When cubic CH4 (space group I-43m) (under 1.5 GPa) is calculated with vdW-DF3-opt2 (remark: doubtful: the pseudopotential, basis or grid may have caused an error), the V/N is 7.6 Å³ per atom. We ran HSE06 on NbWRuC3 (space group Cm) and found that its density of states within about 0.2 eV of the Fermi energy is 0.193 states/eV per atom. When Sr4GeTeI2 (space group P2/m) (-3% uniaxial strain along [100]) is calculated with r2SCAN, the first-shell I bond distance (max.) is 3.694 angstrom and the ⟨ε⊥⟩ is 0.804 %. When trigonal ordered W0.25Mo0.75SeTe (space group P3m1) (+2.25% shear, axes [1-100] and [11-20]) is calculated with SevenNet-l3i5+D3(BJ) (machine-learned potential) (remark: without LO-TO splitting), the maximum zone-center phonon frequency (no LO-TO splitting) is 327 cm^-1. We ran r2SCAN+rVV10 on rhombohedral BiSb3STe5 (space group R3m) and found that its unit-cell parameter a is 4.250 angstrom, its cell length c is 60.63 angstrom, its ρ_calc is 6.535 g/cm^3 and its avg. NN distance rNN is 2.985 angstrom. We ran HSE06 on cubic VMn3 (space group Pm-3m) and found that its lowest zone-center optical phonon frequency (negative if imaginary) is 193.5 cm^-1. When orthorhombic Ba5P4 (space group Cmce) is calculated with r2SCAN, the calculated band gap is 1.19 eV. When rhombohedral ordered Sn1.5Si0.5Pb3 (space group R3m) is calculated with vdW-DF2, the V/N is 43.4 Å³ per atom. When rhombohedral Pb4SnS4Se (space group R3m) is calculated with HSE06, the unit-cell parameter a is 4.226 angstrom, the cell length c is 51.81 angstrom, the ρ_calc is 7.178 g/cm^3 and the avg. NN distance rNN is 2.974 angstrom. We ran rVV10 on tetragonal ZrTaAu (space group P4/nmm) and found that its density of states within about 0.4 eV of the Fermi energy is 0.830 states/eV per atom. When rhombohedral KHF2 (space group R-3m) is calculated with HSE06 (remark: without LO-TO splitting), the maximum zone-center phonon frequency (no LO-TO splitting) is 1464 cm^-1. When KHF2 (I4/mcm) is measured, the highest zone-centre phonon is 1450 cm⁻¹ (infrared absorption between 90 and 293 K). We ran r2SCAN on orthorhombic BiNbO4 (space group Cmc21) (remark: without LO-TO splitting) and found that its maximum zone-center phonon frequency (no LO-TO splitting) is 876 cm^-1. In the lab, BiNbO4 (Pnna) shows a highest zone-centre phonon of 894 cm⁻¹ (powder, Raman scattering at room temperature). When Ba3NiO4 (space group R-3c) (-1.2% uniaxial strain along [11-20]) is calculated with r2SCAN (remark: without LO-TO splitting), the maximum zone-center phonon frequency (no LO-TO splitting) is 615 cm^-1. We ran MACE-MPA-0 (machine-learned potential) on LuTiSn (space group P4/nmm) and found that its V/N is 22.7 Å³ per atom. We ran PET-OMAD-S (machine-learned potential) on tetragonal TiZn2Sn (space group P4/mmm) and found that its VRH shear modulus G is 60.05 GPa, its E_VRH is 150.5 GPa, its stiffness matrix element C11 is 182.8 GPa, its stiffness matrix element C12 is 73.22 GPa, its stiffness matrix element C13 is 59.68 GPa and its stiffness matrix element C33 is 166.9 GPa. When cubic OsPdP (space group F-43m) is calculated with PBEsol, the density of states within about 0.2 eV of the Fermi energy is 0.368 states/eV per atom and the mean Fermi speed is 8.227 10⁵ m/s.